ordered In₀.₇₅Al₀.₂₅P (I2₁2₁2₁) was studied in RPBE, where its energy relative to the ordered P4̄m2 structure equals -6.962 meV atom⁻¹.
Within PBEsol, LiCuTa2O6 (R32) is found to have a volume of 11 Å3/atom.
TaW₃S₈ (Pmm2) was studied in rev-vdW-DF2, where its N(E) within ~0.4 eV of E_F equals 0.262 states/eV per atom.
Ga₃V₃As₈ (P6̄) was studied in LDA, where its calculated bandgap equals 0.0 eV.
NbSi₃C₂Ge₂ (Amm2) (external pressure of 5 GPa) was studied in PBEsol, where its unit-cell parameter a equals 3.628 Å, its lattice constant b equals 6.035 Å, its c lattice constant equals 10.97 Å, its density ρ equals 4.788 g/cm3, its mean NN distance equals 2.012 Å and its distance from germanium to the closest atom in its first coordination shell equals 2.362 Å.
Within rev-vdW-DF2, Os₂P₂NCl (Pc) (uniaxial strain ε = -2.25% along [010]) is found to have a calculated direct band gap of 0.524 eV.
ordered Mg₀.₅Zn₀.₅O (R3̄m) was studied in LDA (remark: without LO-TO splitting), where its maximum zone-center phonon frequency (no LO-TO splitting) equals 553 cm^-1.
Within HSE06@PBE, lithium tantalate (P4/mbm) is found to have a calculated bandgap of 4.2 eV. Measurements on LiTaO3 (near-stoichiometric ferroelectric LiTaO3, R3c) find an optical gap of 4.7 eV (UV-visible-NIR absorption).
A sheet of AlNbAs2Br2 was studied in PBEsol (remark: doubtful), where its conduction band minimum below the vacuum level equals 4.9 eV.
Within WC, La3YN (Pm-3m) is found to have a N(E) within ~0.2 eV of E_F of 1.037 states/eV per atom.
B2 IrTi was studied in PW91, where its volume equals 15 Å3/atom. As measured, IrTi (P4/mmm) has a volume of 14.74 Å³/atom (diffraction).
RuCo₂NiSi₈ (Cm) (uniaxial strain ε = +2% along [001]) was studied in r2SCAN, where its N(E) within ~0.4 eV of E_F equals 0.321 states/eV per atom.
Within PET-OMat-S (machine-learned potential), C14 Laves phase NbFe₂ (P6₃/mmc) ((0001) plane strained biaxially by -1%) is found to have a volume of 13 Å3/atom.
Fe₁₃Mn₃ (P4/mmm) was studied in MEAM (force field), where its VRH shear modulus G equals 82.29 GPa, its aggregate Young's modulus Y (VRH) equals 211.7 GPa, its elastic stiffness coefficient c11 equals 233.7 GPa, its elastic stiffness coefficient c12 equals 129.7 GPa, its elastic stiffness coefficient c13 equals 133.0 GPa and its elastic stiffness coefficient c33 equals 229.8 GPa.
Within LDA, ordered GeS₀.₂₅Se₀.₇₅ (Pm) (external pressure of 2 GPa) (remark: doubtful) is found to have a reciprocal of the direction-averaged inverse hole effective mass of 0.433 mₑ.
Within MACE-MPA-0 (machine-learned potential), PbPd₂O₃ (Cmmm) is found to have a lowest optical-branch frequency at the BZ center (negative for an imaginary mode) of -224.9 cm^-1.
Within r2SCAN, alpha-vanadia (Pmmn) ((001) plane strained biaxially by -2.4%) is found to have a unit-cell parameter a of 3.464 Å, a lattice constant b of 11.31 Å, a c lattice constant of 4.510 Å, a density ρ of 3.418 g/cm3, a mean NN distance of 1.687 Å and a distance from vanadium to the closest atom in its first coordination shell of 1.587 Å. Measurements on V2O5 (alpha, orthorhombic layered, Pmmn) find a = 11.512, b = 4.371, c = 3.564 Å (Pmnm setting, X-ray diffraction, on the paper's own axes). Measurements on unstrained V2O5 (Pmmn) find a density of 3.357 g/cm³.
wurtzite aluminum nitride (external pressure of 2.5 GPa) was studied in PBEsol (remark: without LO-TO splitting), where its maximum zone-center phonon frequency (no LO-TO splitting) equals 725 cm^-1. Experimentally, AlN (F-43m) has a highest zone-centre phonon of 646 cm⁻¹ (film, infrared spectroscopic ellipsometry).
Within LDA, TaMoCN (Cm) (constrained to the TaNbCN lattice) is found to have an electronic density of states at the Fermi level N(E_F) of 0.149 states/eV per atom.
4H-ZnS (P63mc) was studied in LDA, where its enthalpy of formation equals -0.8 eV per atom. Measurements on ZnS (phase not stated) find a formation enthalpy of -205.02 kJ/mol (298 K).
Within MEAM (force field), B2 TiCo (Pm-3m) is found to have a volume of 12 Å3/atom.
ordered MgS₀.₅Te₀.₅ (P4/mmm) (external pressure of 8 GPa) was studied in HSE06@PBE, where its calculated direct band gap equals 2.189 eV.
Within WC, lanthanum yttrium oxide (P3m1) (remark: doubtful: it includes the strain energy of another functional's geometry) is found to have an enthalpy of formation of -3.5 eV per atom.
Within PET-OMat-S (machine-learned potential), VW3Ge2Si6 (Cm) (+2% biaxial strain in the (100) plane) is found to have an energy difference ΔE with respect to the unstrained lattice of 13.90 meV atom⁻¹ and an average in-plane normal stress (+ tensile, − compressive) of 7.742 GPa.
PtNiCu₂ (C2/m) ((010) plane strained biaxially by -1.5%) was studied in PBE, where its longest Ni bond length in the first coordination shell equals 2.711 Å and its ε_⊥ (normal to the (010) plane) equals 1.344 %.
Within r2SCAN, TaC (P-62m) (remark: doubtful: it includes the strain energy of another functional's geometry) is found to have an enthalpy of formation of -0.2 eV per atom. Measurements on TaC (Fm-3m) find a formation enthalpy of -35 kcal/mol (298 K).
Within LDA, VWN₂ (P3̄m1) is found to have a volume of 9 Å3/atom.
Within PBEsol, NaZn₂ (P6/mmm) is found to have a density ρ of 4.749 g/cm3, a mean NN distance of 2.747 Å, a unit-cell parameter a of 4.632 Å, a c lattice constant of 2.892 Å and a ⟨d_NN⟩ (Na site, 14-fold coordination) of 3.019 Å.
Within PBE, NbSi2C3 (P3m1) (-3.6% biaxial strain in the (11-20) plane) is found to have a volume of 11 Å3/atom.
ordered Mg₀.₇₅Zn₀.₂₅O (Cmmm) ((001) plane strained biaxially by -1%) was studied in rigid-ion Morse (force field), where its energy difference ΔE with respect to the unstrained lattice equals 2.095 meV atom⁻¹ and its average in-plane normal stress (+ tensile, − compressive) equals -3.616 GPa.
ZrTiO4 (P-4m2) was studied in PET-MAD-S 1.6 (machine-learned potential), where its volume equals 11 Å3/atom.
Y₂Sc₃InN₆ (C2/m) was studied in PBE, where its bulk elastic modulus equals 174 GPa.